DFT results

When Ge3Si3C2 (space group P3m1) is calculated with WC (remark: doubtful: it includes the strain energy of another functional's geometry), the energy of formation is 0.4 eV per atom.

When rock-salt ZrN (space group Fm-3m) (+1.2% biaxial strain in the (001) plane) is calculated with r2SCAN, the volume is 12 Å³ per atom. Measurements on unstrained ZrN (Fm-3m) find a volume of 11.99 Å³/atom (diffraction).

When a two-dimensional crystal of VSeTe is calculated with PBE, the net moment is 0.3 μB per atom.

When WO₂ (space group P4₂/mnm) (with the lattice vectors of SnO₂) is calculated with PET-MAD-S 1.6 (machine-learned potential), the lowest optical phonon at the zone centre (negative if imaginary) is -201.2 cm⁻¹.

We ran SCAN on a sheet of GeTaVS6 (+6% uniaxial strain in its plane, at right angles to a shortest lattice vector) and found that its ionization potential is 5.7 eV.

We ran PBE on IrCo3Si4 (space group R3) and found that its bulk modulus is 225 GPa.

When CuMnMo₂O₈ (space group P1̄) is calculated with PBE+U, the volume is 13 Å³ per atom.

We ran SevenNet-0+D3(BJ) (machine-learned potential) on Li₈PbO₆ (space group R3̄) (uniaxially strained by -1.6% along [0001]) and found that its volume is 9 Å³ per atom. Measurements on unstrained Li8PbO6 (R-3) find a volume of 9.24 Å³/atom (diffraction).

We ran PBEsol on SnSi₁₁ (space group P4̄m2) (ε_biax = +2% in the (001) plane) and found that its strain normal to the (001) plane is -1.682 %.

We ran PBE+D3(BJ) on TaPtS₄ (space group P2/m) and found that its volume is 19 Å³ per atom.

We ran PBEsol on Ag2CuIn (space group P4/mmm) (at 16 GPa) and found that its density of states within about 0.2 eV of the Fermi level is 0.266 states/eV per atom.

We ran PBEsol on NaKNiF₄ (space group I4mm) (ε_biax = -1.2% in the (001) plane) and found that its net moment is 0.3 μB per atom.

When Cu₂GeSe₃ (space group Cm) is calculated with LDA (remark: doubtful: it includes the strain energy of another functional's geometry), the energy relative to the Cc order is 51.82 meV/atom.

When Hf₄CN₃ (space group Pm3̄m) (ε_biax = -0.5% in the (001) plane) is calculated with r2SCAN, the density of states within about 0.2 eV of the Fermi level is 0.256 states/eV per atom, the energy relative to the unstrained cell is 1.339 meV/atom and the mean in-plane stress, positive in tension is -3.474 GPa.

We ran PBE0@PBE on alpha-quartz SiO₂ and found that its calculated smallest direct gap is 8.745 eV. In experiments on SiO2 (P42/mnm), the optical gap is 8.75 eV (single crystal, 290 K, optical absorption threshold).

We ran PBEsol on tetragonal Pt₂Si and found that its density of states within about 0.2 eV of the Fermi level is 0.254 states/eV per atom, its mean Fermi velocity is 10.41 10⁵ m/s, its Drude plasma energy (mean over directions) is 7.045 eV, its Drude plasma energy (in the basal plane) is 5.912 eV, its Drude plasma energy (along c) is 8.887 eV and its resistivity times mean free path, ρλ (mean over directions) is 11.28 10⁻¹⁶ Ω m².

When Ge₂BiSbTe₅ (space group P1) is calculated with PBEsol, the volume is 31 Å³ per atom.

We ran PBE on SrPbTiSnSe₆ (space group F4̄3m) and found that its volume is 28 Å³ per atom.

We ran r2SCAN on S (space group P3₂21) (remark: doubtful: it relaxed to a cell whose proportions differ from the given one's by over 8%) and found that its mean electron mass is 1.51 electron masses.

We ran PBEsol on La2Ni2Ga3Al (space group Amm2) (-3% biaxial strain in the (010) plane) and found that its volume is 19 Å³ per atom.

When Mo₂PtCo (space group P3m1) is calculated with PBEsol, the net moment is 0.2 μB per atom.

When CuCsClI (space group P4/mmm) is calculated with HSE06, the calculated smallest direct gap is 1.841 eV.

We ran LAK on AuZn₂ (space group I4/mmm) and found that its density of states within about 0.2 eV of the Fermi level is 0.244 states/eV per atom and its mean Fermi velocity is 12.50 10⁵ m/s.

We ran PBE on BePdF₆ (space group R3̄) (ε_biax = -2.4% in the (0001) plane) and found that its hole mass (harmonic mean over directions) is 3.295 m_e, its energy relative to the unstrained cell is 4.480 meV/atom and its mean in-plane stress, positive in tension is -2.237 GPa.

When Bi₃InS₃Se₃ (space group R3m) (ε_biax = +2% in the (001) plane) is calculated with PET-MAD-S 1.6+D3(BJ) (machine-learned potential), the volume is 27 Å³ per atom.

We ran PBE on GeSi₉ (space group Cm) and found that its volume is 21 Å³ per atom.

When alpha-FeSO₄ (uniaxially strained by +2.4% along [100]) is calculated with PBE, the volume is 12 Å³ per atom. As measured, unstrained FeSO4 (Pnma) has a volume of 11.81 Å³/atom (293 K, diffraction).

We ran PBE on La₂PdNiAl₆ (space group P4mm) and found that its net moment is 0.0 μB per atom.

We ran HSE06@PBE on a two-dimensional crystal of Si₃C₅ and found that its calculated band gap is 1.6 eV.

When RbKAl₂F₈ (space group Cmmm) is calculated with PBEsol, the volume is 14 Å³ per atom.

When Cd2ZnTe3 (space group I-4m2) is calculated with PET-MAD-S 1.6 (machine-learned potential), the shear modulus (Hill average) is 16.31 GPa, the Young's modulus (Hill average) is 43.16 GPa, the elastic constant C11 is 66.16 GPa, the elastic constant C12 is 20.79 GPa, the elastic constant C13 is 34.11 GPa and the elastic constant C33 is 55.70 GPa.

We ran PBEsol on Ti₃Co₃Ge₂Si (space group P6̄2m) (ε_biax = +1% in the (0001) plane) (remark: doubtful: the average over energy may be far from the value at the Fermi level itself, and can even change the other way) and found that its density of states within about 0.2 eV of the Fermi level is 0.895 states/eV per atom.